DFT results

compound; symmetry; case; method; remark; result; observed
MoCu; Pmma; -; optB88-vdW; -; theoretical energy band gap 0.00 eV; -
Cs2KSnOF5; I4mm; -1.6% uniaxial strain parallel to [110]; vdW-DF-cx; -; theoretical energy band gap 3.05 eV; -
Ba2SrV2O8; R-3m; -; PBEsol; -; average volume per atom 15.1 Å³/atom; -
Sr2RuS4; I4/mmm; -; OFR2; -; average volume per atom 22.3 Å³/atom; -
La3Zn4Sn2; C2/m; -; PBEsol; -; theoretical energy band gap 0.00 eV; -
Ag2CuPbSe4; I-4; -; r2SCAN; -; average volume per atom 26.2 Å³/atom; -
KAg3CdC6N6; P312; -; r2SCAN; -; average volume per atom 19.8 Å³/atom; -
Cs2InSb; P21/m; +0.5% uniaxial strain parallel to [010]; RS-DDH; -; theoretical Eg^dir 0.959 eV; -
HfTi3N2; P4mm; +2.25% uniaxial strain parallel to [001]; PET-MAD-S 1.6 (machine-learned potential); -; average volume per atom 13.1 Å³/atom; -
FeCo6Pt7; C2/m; +3% equibiaxial strain in (001), other strain components zero; PBEsol; doubtful; E_strain 37.09 meV per atom; -
KLi2LaBi2; P-3m1; -; HSE06; -; CBM effective mass 0.67 m_e; -
KTlI2; R-3m; -; DD-RSH-CAM; -; theoretical Eg^dir 4.647 eV; -
Lu2PBi; P4/nmm; -; HSE06; -; density of electronic states g(E) within roughly 0.2 eV on either side of the Fermi level 0.095 states/eV per atom; -
PtTe2 (platinum ditelluride); P-3m1; (0001) biaxial strain, ε = +2%; PET-OMat-S (machine-learned potential); -; average volume per atom 26.4 Å³/atom; unstrained PtTe2 (P-3m1): volume 24.43 Å³/atom (diffraction)
InGeS3; C2/m; -; r²SCAN+D3(BJ); doubtful; orientationally averaged effective hole mass (harmonic average) 0.851 m_e; -
Ga7AlS8; P3m1; (0001) biaxial strain, ε = +1%; HSE06+D3; -; εzz (z normal to the (0001) plane) -0.480 %; -